First-principles data

At the LDA level, GdRh3B [Pm-3m] (-1.2% uniaxial strain along [001]) shows a theoretical Eg of 0.0 eV. In the lab, unstrained GdRh3B (Pm-3m) shows a band gap of 0 eV (metallic, no gap).
At the HSE06@PBE level, La3YO6 [P3m1, trigonal] shows a theoretical Eg of 5.9 eV.